Simulation summary

Cu₃Tl₂SeS [R3m] by MACE-MPA-0 (machine-learned potential) → isotropic shear modulus μ (Hill approximation) 9.36 GPa, Young's modulus E in the Hill approximation 24.75 GPa, elastic stiffness constant C11 30.71 GPa, elastic stiffness constant C12 18.53 GPa, elastic stiffness constant C13 17.86 GPa, elastic stiffness constant C33 38.93 GPa
TaTi₃Bi₂P₂ (tantalum titanium bismuth phosphide) [P3m1] by PET-MAD-S 1.6 (machine-learned potential) → isotropic shear modulus μ (Hill approximation) 68.35 GPa, Young's modulus E in the Hill approximation 171.3 GPa, elastic stiffness constant C11 186.6 GPa, elastic stiffness constant C12 72.29 GPa, elastic stiffness constant C13 84.64 GPa, elastic stiffness constant C33 184.0 GPa
Y₄Sb₃Bi [P2/c] by PET-OMat-S (machine-learned potential) → isotropic shear modulus μ (Hill approximation) 29.73 GPa, Young's modulus E in the Hill approximation 75.70 GPa, highest Γ-point phonon frequency of the simulation cell 168.3 cm-1, E − E(I4/mmm ordering) -1.516 meV/atom, isotropic Poisson ratio (VRH) 0.273, longitudinal wave speed c_L in a polycrystal 3.871 km s⁻¹
CuCl (copper chloride) [F4̄3m], in the CuBr lattice by PBEsol → isotropic shear modulus μ (Hill approximation) 14.76 GPa, Young's modulus E in the Hill approximation 36.67 GPa, elastic stiffness constant C11 35.95 GPa, elastic stiffness constant C12 17.55 GPa, elastic stiffness constant C44 20.27 GPa; vs experimental value: unstrained CuCl (F-43m): shear modulus = 8.9 GPa, Young's modulus = 24.8 GPa, C11 = 45.4 GPa (single crystal, 300 K); unstrained CuCl (cubic ZnS structure, F-43m): C44 = 15.7 GPa; unstrained CuCl (sphalerite, F-43m): C12 = 36.2 GPa (300 K)
NaGaSb (sodium gallium antimonide) [C2/m] by PET-OMat-S (machine-learned potential) → isotropic shear modulus μ (Hill approximation) 7.42 GPa, Young's modulus E in the Hill approximation 20.12 GPa, isotropic Poisson ratio (VRH) 0.355, longitudinal wave speed c_L in a polycrystal 2.844 km s⁻¹, isotropic aggregate V_S 1.348 km s⁻¹, Debye temperature (elastic) 146.9 K
Cs2NaGaBr6 [Fm-3m] by PBEsol → isotropic shear modulus μ (Hill approximation) 10.55 GPa, Young's modulus E in the Hill approximation 26.75 GPa, elastic stiffness constant C11 37.13 GPa, elastic stiffness constant C12 10.26 GPa, elastic stiffness constant C44 8.97 GPa
BaPd2Si [P63/mmc] by PET-OMAD-S (machine-learned potential) → isotropic shear modulus μ (Hill approximation) 21.19 GPa, Young's modulus E in the Hill approximation 57.49 GPa, elastic stiffness constant C11 120.8 GPa, elastic stiffness constant C12 65.02 GPa, elastic stiffness constant C13 40.64 GPa, elastic stiffness constant C33 85.56 GPa
Cu4Hg2SiGeS8 [Amm2] by SevenNet-l3i5 (machine-learned potential) → isotropic shear modulus μ (Hill approximation) 23.88 GPa, Young's modulus E in the Hill approximation 64.21 GPa, isotropic Poisson ratio (VRH) 0.344, longitudinal wave speed c_L in a polycrystal 4.387 km s⁻¹, isotropic aggregate V_S 2.138 km s⁻¹, Debye temperature (elastic) 262.9 K
Rb₂UO₄ (rubidium uranium oxide) [Cmmm] by SevenNet-l3i5 (machine-learned potential) → isotropic shear modulus μ (Hill approximation) 18.08 GPa, Young's modulus E in the Hill approximation 45.68 GPa, isotropic Poisson ratio (VRH) 0.263, longitudinal wave speed c_L in a polycrystal 3.499 km s⁻¹, isotropic aggregate V_S 1.984 km s⁻¹, Debye temperature (elastic) 226.4 K
PdNi₃S₄ (palladium nickel sulfide) [P4̄3m] by PET-OMat-S (machine-learned potential) → isotropic shear modulus μ (Hill approximation) 23.57 GPa, Young's modulus E in the Hill approximation 60.98 GPa, elastic stiffness constant C11 96.55 GPa, elastic stiffness constant C12 25.71 GPa, elastic stiffness constant C44 17.84 GPa, isotropic Poisson ratio (VRH) 0.294
AlNbO4 [Cmcm], on the lattice of AlVO4 by SevenNet-l3i5 (machine-learned potential) → isotropic shear modulus μ (Hill approximation) 30.99 GPa, Young's modulus E in the Hill approximation 84.92 GPa, isotropic Poisson ratio (VRH) 0.370, longitudinal wave speed c_L in a polycrystal 5.777 km s⁻¹, isotropic aggregate V_S 2.624 km s⁻¹, Debye temperature (elastic) 392.4 K
Y-Pd-Al compound Y₃Pd₂Al₇ [R3̄m] by PET-MAD-S 1.6 (machine-learned potential) → isotropic shear modulus μ (Hill approximation) 61.39 GPa, Young's modulus E in the Hill approximation 148.8 GPa, elastic stiffness constant C11 160.1 GPa, elastic stiffness constant C12 36.35 GPa, elastic stiffness constant C13 51.84 GPa, elastic stiffness constant C33 176.6 GPa
Hf3InN [Pm-3m] by PET-OMAD-S (machine-learned potential) → isotropic shear modulus μ (Hill approximation) 54.26 GPa, Young's modulus E in the Hill approximation 145.0 GPa, elastic stiffness constant C11 238.1 GPa, elastic stiffness constant C12 102.5 GPa, elastic stiffness constant C44 46.71 GPa, isotropic Poisson ratio (VRH) 0.336
Zn₄S₃Se [P4̄m2] by MACE-MPA-0 (machine-learned potential) → isotropic shear modulus μ (Hill approximation) 29.71 GPa, Young's modulus E in the Hill approximation 77.57 GPa, elastic stiffness constant C11 115.7 GPa, elastic stiffness constant C12 28.71 GPa, elastic stiffness constant C13 54.90 GPa, elastic stiffness constant C33 89.13 GPa
AuGaS₂ (gold gallium sulfide) [P4₂/m], in the AuAlS₂ lattice by PET-OMat-S (machine-learned potential) → isotropic shear modulus μ (Hill approximation) 6.07 GPa, Young's modulus E in the Hill approximation 15.08 GPa, elastic stiffness constant C11 16.32 GPa, elastic stiffness constant C12 -2.51 GPa, elastic stiffness constant C13 7.75 GPa, elastic stiffness constant C33 54.04 GPa
FeH₃ (iron hydride) [Pm3̄m] by MACE-MPA-0 (machine-learned potential) → isotropic shear modulus μ (Hill approximation) 144.2 GPa, Young's modulus E in the Hill approximation 355.5 GPa, elastic stiffness constant C11 480.7 GPa, elastic stiffness constant C12 92.87 GPa, elastic stiffness constant C44 118.0 GPa, isotropic Poisson ratio (VRH) 0.233
Na₄GaCl₅ (sodium gallium chloride) [C2/m] by PET-OMat-S (machine-learned potential) → isotropic shear modulus μ (Hill approximation) 12.20 GPa, Young's modulus E in the Hill approximation 30.97 GPa, isotropic Poisson ratio (VRH) 0.270, longitudinal wave speed c_L in a polycrystal 4.084 km s⁻¹, isotropic aggregate V_S 2.294 km s⁻¹, Debye temperature (elastic) 262.5 K
Sr₆SiGeO₂ [P4/mmm] by PBEsol → isotropic shear modulus μ (Hill approximation) 40.67 GPa, Young's modulus E in the Hill approximation 96.59 GPa, elastic stiffness constant C11 108.6 GPa, elastic stiffness constant C12 23.08 GPa, elastic stiffness constant C13 22.88 GPa, elastic stiffness constant C33 108.8 GPa
Ba₂MnWO₆ (barium manganese tungsten oxide) [C2/m], in the Sr₂MnWO₆ lattice by r2SCAN → isotropic shear modulus μ (Hill approximation) 87.23 GPa, Young's modulus E in the Hill approximation 227.0 GPa, maximum spin magnetic moment on a single atom 4.257 Bohr magnetons, isotropic Poisson ratio (VRH) 0.301, longitudinal wave speed c_L in a polycrystal 6.245 km s⁻¹, isotropic aggregate V_S 3.330 km s⁻¹; vs experimental value: unstrained Ba2MnWO6 (cubic double perovskite, Fm-3m): ordered moment = 4.5 μB (for Mn, 2 K, neutron powder diffraction)
CaZn₂O₃ (calcium zinc oxide) [Immm] by rigid-ion Morse (force field) → isotropic shear modulus μ (Hill approximation) 60.73 GPa, Young's modulus E in the Hill approximation 159.2 GPa, isotropic Poisson ratio (VRH) 0.310, longitudinal wave speed c_L in a polycrystal 6.365 km s⁻¹, isotropic aggregate V_S 3.339 km s⁻¹, Debye temperature (elastic) 498.2 K
Ca-La-Au-Pb compound CaLaAu₂Pb₂ [P3̄m1] by MACE-MPA-0 (machine-learned potential) → isotropic shear modulus μ (Hill approximation) 23.61 GPa, Young's modulus E in the Hill approximation 61.30 GPa, elastic stiffness constant C11 103.7 GPa, elastic stiffness constant C12 52.53 GPa, elastic stiffness constant C13 30.15 GPa, elastic stiffness constant C33 55.69 GPa
Mg₂Sn₃O₈ (magnesium tin oxide) [C2/m], in the Mg₂Ru₃O₈ lattice by r2SCAN → isotropic shear modulus μ (Hill approximation) 36.09 GPa, Young's modulus E in the Hill approximation 102.5 GPa, isotropic Poisson ratio (VRH) 0.420, longitudinal wave speed c_L in a polycrystal 6.458 km s⁻¹, isotropic aggregate V_S 2.404 km s⁻¹
Y-Ru-Pt compound YRuPt [Imma] by PET-OMat-S (machine-learned potential) → isotropic shear modulus μ (Hill approximation) 63.51 GPa, Young's modulus E in the Hill approximation 167.7 GPa, isotropic Poisson ratio (VRH) 0.320, longitudinal wave speed c_L in a polycrystal 4.550 km s⁻¹, isotropic aggregate V_S 2.341 km s⁻¹, Debye temperature (elastic) 295.7 K
Ir-Cd compound Ir₇Cd [Fm3̄m], in the Ir₇Ga lattice by HSE06 → isotropic shear modulus μ (Hill approximation) 215.2 GPa, Young's modulus E in the Hill approximation 547.2 GPa, elastic stiffness constant C11 613.0 GPa, elastic stiffness constant C12 291.1 GPa, elastic stiffness constant C44 261.5 GPa, isotropic Poisson ratio (VRH) 0.271
Ti-W-Ru compound Ti₅WRu₄ [P4/mmm] by MACE-MPA-0 (machine-learned potential) → isotropic shear modulus μ (Hill approximation) 95.96 GPa, Young's modulus E in the Hill approximation 250.4 GPa, elastic stiffness constant C11 380.9 GPa, elastic stiffness constant C12 131.7 GPa, elastic stiffness constant C13 123.6 GPa, elastic stiffness constant C33 401.8 GPa
Ti [Fm3̄m] by GFN1-xTB (tight binding) → isotropic shear modulus μ (Hill approximation) 61.59 GPa, Young's modulus E in the Hill approximation 162.9 GPa, elastic stiffness constant C11 222.6 GPa, elastic stiffness constant C12 118.5 GPa, elastic stiffness constant C44 68.90 GPa, isotropic Poisson ratio (VRH) 0.323; vs experimental value: Ti (P63/mmc): shear modulus = 46 GPa (ultrasonic pulse-echo), Poisson's ratio = 0.321 (isotropic); Ti (α, hcp, P63/mmc): Young's modulus = 116 GPa (annealed)
Li₂V₂Se₃S [P3m1] by r2SCAN → isotropic shear modulus μ (Hill approximation) 51.93 GPa, Young's modulus E in the Hill approximation 125.7 GPa, elastic stiffness constant C11 163.2 GPa, elastic stiffness constant C12 43.35 GPa, elastic stiffness constant C13 30.98 GPa
Mg₂HgZn₂Te₅ (magnesium mercury zinc telluride) [R3m] by MACE-MPA-0 (machine-learned potential) → isotropic shear modulus μ (Hill approximation) 15.11 GPa, Young's modulus E in the Hill approximation 39.91 GPa, elastic stiffness constant C11 61.54 GPa, elastic stiffness constant C12 27.80 GPa, elastic stiffness constant C13 21.91 GPa, elastic stiffness constant C33 67.97 GPa
Ir-Co-Ag compound IrCo₆Ag₅ [Cmmm] by SevenNet-l3i5 (machine-learned potential) → isotropic shear modulus μ (Hill approximation) 55.92 GPa, Young's modulus E in the Hill approximation 149.2 GPa, isotropic Poisson ratio (VRH) 0.334, longitudinal wave speed c_L in a polycrystal 4.614 km s⁻¹, isotropic aggregate V_S 2.304 km s⁻¹, Debye temperature (elastic) 317.4 K
CoSnF₆ (cobalt tin fluoride) [R3̄] by PBEsol → isotropic shear modulus μ (Hill approximation) 25.34 GPa, Young's modulus E in the Hill approximation 56.34 GPa, elastic stiffness constant C11 49.16 GPa, elastic stiffness constant C12 -8.38 GPa, elastic stiffness constant C13 24.17 GPa, elastic stiffness constant C33 76.21 GPa
Pd-Ni compound PdNi₆ [R3̄m] by EAM (force field) → isotropic shear modulus μ (Hill approximation) 70.18 GPa, Young's modulus E in the Hill approximation 184.9 GPa, elastic stiffness constant C11 289.3 GPa, elastic stiffness constant C12 123.1 GPa, elastic stiffness constant C13 99.86 GPa, elastic stiffness constant C33 295.8 GPa
Cr-Pd-Cu compound CrPd₅Cu₂ [I4/mmm], in the CrNi₅Cu₂ lattice by MACE-MPA-0 (machine-learned potential) → isotropic shear modulus μ (Hill approximation) 137.5 GPa, Young's modulus E in the Hill approximation 377.7 GPa, elastic stiffness constant C11 594.6 GPa, elastic stiffness constant C12 477.5 GPa, elastic stiffness constant C13 441.3 GPa, elastic stiffness constant C33 583.8 GPa